Calculated properties

Calculations on rhombohedral PbFe2SnO6 (R3) with mBJ yield a theoretical minimum vertical band gap of 1.661 eV.
Calculations on Zr2Mo2C3Si (P63mc) (-2% uniaxial strain along [0001]) with r2SCAN yield a strain averaged over the two transverse directions of 0.618 %.
Calculations on monoclinic Sn2GeC (Cm) with MS2 yield an electronic DOS in a window of about ±0.2 eV centered on the Fermi energy of 0.435 states/eV per atom and an average electron speed at the Fermi level of 6.302 10⁵ m/s.
Calculations on monoclinic CuCd2ZnO4 (Pm) with PBE yield a ⟨dNN⟩ (Cu site, 4-fold coordination) of 2.001 Å.
Calculations on MoSeTe (R3m) (-2.4% biaxial strain in the (0001) plane) with LDA yield a volume per atom of 21.4 Å3/atom.
With r2SCAN, we obtain for tetragonal TaO2H (P4/mmm) a density ρ of 6.317 g cm⁻³, an average nearest-neighbor distance ⟨dNN⟩ of 1.909 Å, a cell parameter a of 3.860 Å, a length of lattice vector c of 3.775 Å and a ⟨dNN⟩ (H site, 2-fold coordination) of 1.888 Å.
Calculations on HfMoN2 (P-6) with PBEsol yield a volume per atom of 11.4 Å3/atom.
Calculations on cubic CaTiO3 (at 3 GPa) with LAK (remark: doubtful) yield a directional harmonic mean hole mass ⟨1/mh*⟩⁻¹ of 1.166 m₀.
With PBE, we obtain for trigonal ordered Ge0.25Si0.75 (P3m1) ((10-10) in-plane biaxial strain of +2%, no out-of-plane cell relaxation) a ΔE vs. the undeformed cell of 10.60 meV atom⁻¹ and a mean in-plane stress (negative in compression) of 3.821 GPa.
With PBE, we obtain for AlGa3O6 (R3) (+1.5% biaxial strain in the (0001) plane) a lowest optical phonon frequency at Γ (imaginary shown as negative) of 151.1 cm^-1, an orientationally averaged electronic relative permittivity εr,∞ of 4.225, an isotropically averaged refractive index n(λ → ∞) of 2.055 and an extraordinary minus ordinary refractive index of -0.042.
Calculations on monoclinic NbVO5 (Cm) (-1.5% biaxial strain parallel to (001)) with LAK yield an effective mass of electrons of 1.66 m₀.
With PET-OMat-S (machine-learned potential), we obtain for a 2D sheet of PtZrTiS6 (biaxial in-plane strain ε = +3%) a ΔE vs. the undeformed cell of 13.84 meV atom⁻¹ and an average in-plane stress (tensile positive) of 1.991 N/m.
Calculations on orthorhombic ordered Cs0.5Rb0.5GaBr0.5Cl2.5 (Imm2) with PBEsol yield a volume per atom of 28.2 Å3/atom.
Calculations on trigonal ordered CuAl0.5Ga0.5O2 (P-3m1) with rSCAN yield a theoretical minimum vertical band gap of 2.394 eV.
With EAM (force field), we obtain for tetragonal Fe6PtNi5 (P4/mmm) a K0 of 141 GPa.
With PBE, we obtain for cubic perovskite NaTaO3 (remark: doubtful) an effective mass of electrons of 0.42 m₀.
With CHGNet 0.3.0 (machine-learned potential), we obtain for tetragonal Zr2Ag (I4/mmm) (remark: doubtful: it relaxed to a cell whose proportions differ from the given one's by over 8%) a volume per atom of 21.2 Å3/atom. In the lab, it shows a volume of 21.08 Å³/atom (diffraction).
With PBE, we obtain for orthorhombic Ho2Pr2Ni13B4 (Cmmm) an E_form of -0.34 eV/atom.
Calculations on orthorhombic ordered In0.75Ga0.25P (Amm2) (+0.75% biaxial strain parallel to (001)) with PBEsol yield a theoretical bandgap of 0.53 eV. In the lab, In0.75Ga0.25P (P63mc) shows a band gap of 1.6 eV (nanostructure, 10 K, photoluminescence assigned to band-to-band emission).
With MACE-MPA-0 (machine-learned potential), we obtain for hexagonal Co2Si (P6_3/mmc) (at 3 GPa) a volume per atom of 10.7 Å3/atom. When Co2Si (Pnma) at ambient pressure is measured, the volume is 10.89 Å³/atom (diffraction).
Calculations on ZnTe (+2.25% biaxial strain parallel to (001)) with PBE+D3 yield a theoretical bandgap of 1.07 eV. In the lab, unstrained ZnTe (cubic, F-43m) shows a band gap of 2.26 eV (300 K).
Calculations on NiAg (R-3m) with SevenNet-l3i5 (machine-learned potential) yield a K0 of 133 GPa.
With GW (G0W0@LDA), we obtain for cubic BaZrO3 a theoretical minimum vertical band gap of 5.156 eV. In the lab, BaZrO3 (Pm-3m) shows a smallest direct gap of 4.86 eV (cubic perovskite, UV-visible transmittance).
Calculations on AlTaO4 (C2/c) with PBEsol yield a ⟨dNN⟩ (Al site, 8-fold coordination) of 2.190 Å.
With LDA, we obtain for trigonal HfPtCl6 (P312) (at 3 GPa) an electronic DOS in a window of about ±0.2 eV centered on the Fermi energy of 0.796 states/eV per atom.
With revTPSS, we obtain for Mg3Al2N4 (C2/c) (remark: doubtful) a directional harmonic mean hole mass ⟨1/mh*⟩⁻¹ of 0.702 m₀.
With PET-MAD-S 1.6 (machine-learned potential), we obtain for B2 PdZn a volume per atom of 13.9 Å3/atom. Experiment gives PdZn (P4/mmm) a volume of 14.06 Å³/atom (diffraction).
With PBE, we obtain for monoclinic TaSbO5 (P2/m) a volume per atom of 14.1 Å3/atom.
With MACE-MPA-0 (machine-learned potential), we obtain for alpha-Ti (P6_3/mmc) (+0.5% biaxial strain parallel to (0001)) a lowest optical phonon frequency at Γ (imaginary shown as negative) of 109.9 cm^-1.
With PET-OMat-S (machine-learned potential), we obtain for RuCoNi3Al5 (Amm2) (-1.5% uniaxial strain along [010]) a volume per atom of 12.2 Å3/atom.
With PBE, we obtain for monoclinic ordered Na0.5Li0.5AlO2 (C2/m) (remark: doubtful: it includes the strain energy of another functional's geometry) an E_form of -2.71 eV/atom.
Calculations on Ni with revPBE yield a ΘD (elastic) of 482.5 K. When it is measured, the Debye temperature is 441 K (calorimetric, from heat capacity at moderate temperatures).